DFT results

LDA run on Pb2FeCoO6 [Fm-3m] (remark: doubtful) finished: net moment = 0.44 μB per atom
HSE06@PBE run on Al2YLaO6 [#121], biaxially strained by +2.4% in the (001) plane finished: computed band gap = 5.61 eV
PBEsol run on BaSrZr2O6 [R3m], +1.5% biaxial strain in the (0001) plane finished: volume = 14.7 Å³ per atom
r2SCAN run on ZrBaTe3 [#62] finished: density = 5.912 g/cm³, mean distance to the nearest neighbour = 3.015 Å, lattice constant a = 9.827 Å, lattice constant b = 4.332 Å, lattice constant c = 16.14 Å, mean distance from the Te site to its first shell of neighbours = 2.931 Å
MACE-MPA-0 (machine-learned potential) run on ZrS [#194] finished: volume = 17.7 Å³ per atom [experiment: ZrS (P4/nmm): volume = 19.88 Å³/atom (diffraction)]
PBEsol run on In2Mn3Re3C2 [#99], (110) in-plane biaxial strain of +1%, no out-of-plane cell relaxation (remark: not the ground state) finished: density of states within about 0.2 eV of the Fermi level = 0.920 states/eV per atom, spin polarisation near the Fermi level = -6.53 %, largest spin moment on one atom = 2.208 μB, mean in-plane stress, positive in tension = 3.523 GPa
SevenNet-l3i5 (machine-learned potential) run on AuInSb2 [#156] (remark: doubtful: it relaxed to a cell whose proportions differ from the given one's by over 8%) finished: elastic constant C11 = 48.13 GPa, elastic constant C12 = 40.54 GPa, elastic constant C13 = 35.80 GPa, elastic constant C33 = 59.92 GPa, elastic constant C44 = -3.37 GPa
mBJ run on RbTcO4 [I41/a], at 3 GPa (remark: doubtful) finished: hole mass (harmonic mean over directions) = 5.385 m_e
LDA run on In2ClI [Amm2] finished: volume = 30.4 Å³ per atom
PBE run on NiRuHf2 [#65] (remark: doubtful) finished: energy relative to the P4/mmm order = 4.002 meV/atom
HSEsol run on AlInO3 [#148] finished: computed band gap = 4.20 eV
r2SCAN+D3(BJ) run on Cd3ZnS2Se2 [Cmm2] finished: hole mass (harmonic mean over directions) = 0.334 m_e
PBEsol run on Mn3B [Cmcm], on the lattice of Re3B finished: net moment = 2.14 μB per atom
PBEsol run on Ti2N2O [#36], biaxially strained by +1.5% in the (010) plane finished: longest distance from O to its first shell of neighbours = 1.821 Å, strain normal to the (010) plane = -2.468 %
PBE run on HfSiCSn [#25] finished: density of states within about 0.2 eV of the Fermi level = 0.729 states/eV per atom, mean Fermi velocity = 3.213 10⁵ m/s
PBEsol run on Ge3Si3N8 [R3], -0.8% biaxial strain in the (10-10) plane finished: volume = 10.3 Å³ per atom
TASK run on CuK2Sb [#63] finished: hole mass (harmonic mean over directions) = 1.878 m_e
BLYP+D3(BJ) run on In2O3 [R-3] finished: computed band gap = 0.84 eV [experiment: In2O3 (Ia-3): band gap = 2.8 eV (indirect)]
PBE+D3 run on Ga3In2N5 [#160] finished: computed band gap = 0.32 eV [experiment: Ga3In2N5 (alloy, P63mc): band gap = 2.05 eV (film, optical transmission)]
rev-vdW-DF2 run on BaO [#129] (remark: doubtful: the cell is unstable against strain in DFT) finished: elastic constant C11 = 62.76 GPa, elastic constant C12 = 111.2 GPa, elastic constant C13 = 7.35 GPa, elastic constant C33 = 55.08 GPa, elastic constant C44 = 14.50 GPa
MACE-MPA-0 (machine-learned potential) run on Bi4PO4Br [#12] finished: shear modulus (Hill average) = 20.09 GPa, Young's modulus (Hill average) = 51.67 GPa
PBEsol run on GaAuV2 [#123] (remark: doubtful) finished: volume = 14.4 Å³ per atom
PBE0@PBE run on SnGeSi14 [#111] finished: computed smallest direct gap = 1.453 eV
SevenNet-l3i5 (machine-learned potential) run on PbSnBa2O6 [#123] finished: shear modulus (Hill average) = 71.58 GPa, Young's modulus (Hill average) = 178.0 GPa, elastic constant C11 = 222.1 GPa, elastic constant C12 = 62.66 GPa, elastic constant C13 = 62.95 GPa, elastic constant C33 = 220.4 GPa